Simulation summary

Formula  Space group  System  Functional  Remark  Result  observed
(10-10)-oriented Ni3Pt surface  R-3m  6.0 Å slab  DFT-HSE06  -  DOS within ~0.2 eV of E_F 0.273 states/eV per atom; electron spin polarization in an energy window around E_F -13.49 %; largest single-site spin moment (m_max) 1.316 Bohr magnetons  -
(110)-oriented SbSc2Te surface  P4/mmm  5.8 Å slab  PET-OMAD-S (machine-learned potential)  -  surface energy 0.5 J/m2  -
Mo7N8Ti  P-6m2  -  DFT-r2SCAN  -  ΔH_f -0.7 eV per atom  -
Au6Ba2MgSi  R-3m  -  SevenNet-0 (machine-learned potential)  without LO-TO splitting  maximum zone-center phonon frequency (no LO-TO splitting) 351 cm^-1  -
IrPtSi2Y  P4/nmm  -  PET-MAD-S 1.6 (machine-learned potential)  -  Hill-averaged shear modulus G_H 61.45 GPa; modulus of elasticity (Hill average) 162.4 GPa; elastic constant C11 246.7 GPa; elastic constant C12 94.40 GPa; elastic constant C13 115.8 GPa; elastic constant C33 222.0 GPa  -
(001)-oriented B12Zr surface  Fm-3m  11.0 Å slab  PET-OMat-S (machine-learned potential)  -  surface energy 3.4 J/m2  -
HgPb3Sn2Te6  P-1  antimony-for-tellurium substitution (next to 3 Pb and 3 Sn), 1-in-18 replacement  MACE-MPA-0 (machine-learned potential)  -  substitutional energy 0.9 eV  -
Ge5Si  P21/m  (100) surface, 13.8 Å film, hydrogen-capped  r²SCAN+SOC  -  calculated VBM–CBM gap 1.0 eV  -
As3Sc4Se  Cmmm  tellurium-for-selenium substitution, 1-in-4 replacement  DFT-r2SCAN  -  substitutional energy 1.3 eV  -
Zn3V2O8  Cmce  Br substituting for O (4-fold site), 1 in 16  HISS  doubtful  calculated largest energy gap near the Fermi level 3.992 eV  undoped Zn3V2O8 (Cmce): band gap = 2.96 eV (powder, UV-vis absorption edge with integrating sphere)
(010)-oriented AgCu5 surface  Cmmm  5.5 Å slab  HISS  doubtful: it includes the strain energy of another functional's geometry  surface energy 1.5 J/m2  -
tetragonal zircon BiO4V  I41/amd  aluminum-for-vanadium substitution, 1-in-6 replacement  MS2  -  calculated largest energy gap near the Fermi level 2.428 eV; calculated energy gap between occupied and unoccupied states 0.000 eV  -
Mo3TaTi  Fmm2  -  PET-MAD-S 1.6 (machine-learned potential)  without LO-TO splitting  maximum zone-center phonon frequency (no LO-TO splitting) 225 cm^-1  -
GaOSc3  Pm-3m  neutral oxygen vacancy, pure-element reservoirs, 40-atom supercell  DFT-r2SCAN  -  ΔE_f 7.0 eV  -
(0001)-oriented BaPb3 surface  R-3m  22.9 Å slab  DFT-HSE06  doubtful: it includes the strain energy of another functional's geometry  surface energy 0.4 J/m2  -
Ge2MnZr  P4/nmm  -  DFT-PBEsol  -  bulk modulus K 135 GPa  -
GaPd2Sr2  Fdd2  -  DFT-r2SCAN  -  DOS within ~0.2 eV of E_F 0.502 states/eV per atom  -
BaCuO4  P-1  -  HSE12s  -  calculated VBM–CBM gap 2.4 eV  -
CoGaIrSc  F-43m  zirconium-for-scandium substitution, 1-in-8 replacement  PBEsol+DMFT  -  largest persistent d-electron local moment in the paramagnet 0.290 Bohr magnetons; largest instantaneous d-shell moment m_inst 1.448 Bohr magnetons  -
(100)-oriented CNO2Sc4 surface  I4/mmm  9.0 Å slab  vdW-DF-C09  -  DOS within ~0.2 eV of E_F 0.162 states/eV per atom  -
(11-20)-oriented PdSr2Zn surface  R3m  4.4 Å slab  DFT-HSE06  -  calculated VBM–CBM gap 0.0 eV  -
Ge5SSe5  Cm  -  DFT-HSE06  doubtful: it includes the strain energy of another functional's geometry  ΔH_f -0.1 eV per atom  -
AlAs3In4NSb  Cm  -  PET-OMAD-S (machine-learned potential)  -  transverse sound velocity v_t of the polycrystalline aggregate 2.095 km s⁻¹; θ_D^el 239.8 K  -
Pb2SnSSe2  Imm2  (100) surface, 4.2 Å film  N12  doubtful: it includes the strain energy of another functional's geometry  surface energy 0.1 J/m2  -
HfNbPdTi  P4mm  -  DFT-PBEsol  -  bulk modulus K 154 GPa  -
Ga2AlP3  Cm  neutral P vacancy (site 3 of 6), 36-atom cell  MS1  doubtful  M_tot per cell 0.222 Bohr magnetons; largest single-site spin moment (m_max) 0.024 Bohr magnetons  -
Ge3N8SiSn2  R3m  neutral tin vacancy (6-fold site), pure-element reservoirs, 28-atom supercell  DFT-HSE06  doubtful: it includes the strain energy of another functional's geometry  ΔE_f 7.4 eV  -
(100)-oriented AgRh2Sn2 surface  P4/mbm  11.3 Å slab  BEEF-vdW  -  electron work function 4.7 eV  -
Co5Fe4  I4/mmm  ruthenium-for-iron substitution, 1-in-12 replacement  DFT-r2SCAN  -  substitutional energy 0.8 eV  -
ferroelectric LiTaO3  R3c  -  DD-RSH-CAM  -  calculated largest energy gap near the Fermi level 6.137 eV; calculated energy gap between occupied and unoccupied states 6.137 eV  band gap = 4.8 eV
Ca2CdPSb  Cmc21  -  PET-OMAD-S (machine-learned potential)  -  ΔH_f -0.9 eV per atom  -
(10-10)-oriented Ga3RhSn2Y3 surface  P-62m  18.6 Å slab  DFT-r2SCAN  -  electron work function 3.5 eV  -